SnSi2C3 (Imm2); GGA-PBE; volume: 14.9 A^3/atom
W2BSi (P-6m2); GGA-PBEsol; volume: 12.9 A^3/atom
layered hexagonal aluminum nitride; PET-MAD-S 1.6 (machine-learned potential); volume: 9.8 A^3/atom; vs experimental value: AlN (P63mc): volume = 10.43 Å³/atom (diffraction)
Rb<sub>3</sub>Co<sub>2</sub>Ta<sub>3</sub>O<sub>12</sub> (#189); PBE+U; volume: 15.7 A^3/atom